Calculated properties

* Chevrel-phase Mo3Te4, N_Te (3-fold site), 1 out of 16: r²SCAN calculated largest energy gap near the Fermi level 0.481 eV, calculated E_LUMO − E_HOMO 0.000 eV; vs experimental value: undoped Mo3Te4 (hR15, R-3): band gap = 0 eV (a metal, no gap)
* HfFeGe (I4/mmm): r²SCAN+rVV10 DOS near E_F (about ±0.2 eV) 0.451 states/eV per atom, spin polarization near E_F -3.93 %, highest spin magnetic moment among all atomic sites 2.742 Bohr magnetons
* CdHg6SeTe4S2 (Cm): Stillinger-Weber (force field) V/N 30.1 A^3/atom
* TaNbGe4 (C2/m), neutral Ta_Nb, supercell size: 48 atoms, reference: pure elements: HSE (remark: doubtful: it includes the strain energy of another functional's geometry) formation energy 0.29 eV
* D03 Ta3W: PET-OMat-S (machine-learned potential) enthalpy of formation -0.03 eV/atom
* NbWIr2 (Pmmm): MS1 DOS near E_F (about ±0.4 eV) 0.687 states/eV per atom
* Ca2Mn2O2SSe (P1), Cu substituting for Mn (9-fold site), 1 in 8: HSE unit-cell parameter a 5.879 angstrom, unit-cell edge length b 7.001 angstrom, unit-cell edge length c 7.674 angstrom, mean dopant–neighbour distance over the 2 closest atoms 1.878 angstrom, relative change in volume per atom -0.720 %
* HgZn3STe3 (Amm2): SevenNet-0 (machine-learned potential) bulk modulus 43 GPa
* CuAsO4 (I4_1md), (110) facet, film 4.5 angstroms in thickness: HSE ionization potential 9.39 eV
* Nb2Ni2GeSi (P4mm), Ta_Nb (next to 4 Ge, 4 Nb, 4 Ni and 1 Si), 1 out of 8: optB88-vdW DOS near E_F (about ±0.4 eV) 0.714 states/eV per atom
* Cd4ZnS4Se (Imm2): PET-OMAD-S (machine-learned potential) enthalpy of formation -0.64 eV/atom
* NaBeP (P63/mmc): PET-MAD-S 1.6 (machine-learned potential) V/N 17.0 A^3/atom
* ScTi2NbC4 (Imma): r²SCAN DOS near E_F (about ±0.4 eV) 0.158 states/eV per atom
* Ni3Sn (P6_3/mmc), Rh_Ni, 1 out of 18: GGA-PBEsol substitution energy 0.01 eV
* Hf5Ti2C7 (C2/m), Si_C (site 2 of 4), 1 out of 21: r²SCAN unit-cell parameter a 5.629 angstrom, unit-cell edge length b 3.250 angstrom, unit-cell edge length c 18.63 angstrom, mean dopant–neighbour distance over the 6 closest atoms 2.480 angstrom, relative change in volume per atom 2.282 %
* IrGaAl4 (I4_1/amd): GGA-PBEsol stiffness matrix element C33 160.9 GPa, stiffness matrix element C44 60.12 GPa, Poisson's ratio (Hill) 0.292, longitudinal wave speed c_L in a polycrystal 5.327 km s⁻¹, S-wave velocity of the polycrystalline material 2.886 km s⁻¹, elastic Debye temperature θ_D 370.0 K
* KTiPSe5 (C2/m), (001) facet, film 13.1 angstroms in thickness: DFT-LDA (remark: doubtful: it includes the strain energy of another functional's geometry) surface energy σ 0.10 J m⁻²
* TiPo (P6_3/mmc), Hf_Ti, with 5.56% hafnium: r²SCAN (remark: doubtful: it relaxed to a cell whose proportions differ from the given one's by over 8%) DOS near E_F (about ±0.4 eV) 1.051 states/eV per atom
* CsCo3O6 (C2/m), (010) facet, film 8.4 angstroms in thickness: GGA-PBEsol highest spin magnetic moment among all atomic sites 1.794 Bohr magnetons, DOS near E_F (about ±0.2 eV) 0.720 states/eV per atom, spin polarization near E_F -57.29 %
* LiBi4Nb3O14 (C2/c): r²SCAN+rVV10 calculated largest energy gap near the Fermi level 3.101 eV, calculated E_LUMO − E_HOMO 3.101 eV; vs experimental value: band gap = 3.0 eV (UV-visible spectra)
* Co3CuAl4 (P4/mmm): MS-B86bl DOS near E_F (about ±0.4 eV) 0.380 states/eV per atom
* Li2BaMg2Si2 (R-3m), (10-10) facet, film 3.9 angstroms in thickness: rMS-RPBEl (remark: doubtful: it includes the strain energy of another functional's geometry) surface energy σ 0.77 J m⁻²
* HfZr2TiMo2O12 (P1): SCAN+rVV10 net magnetization 0.22 Bohr magnetons per atom
* Ca2RhIr3Sn4 (C222): GGA-PBEsol DOS near E_F (about ±0.4 eV) 0.492 states/eV per atom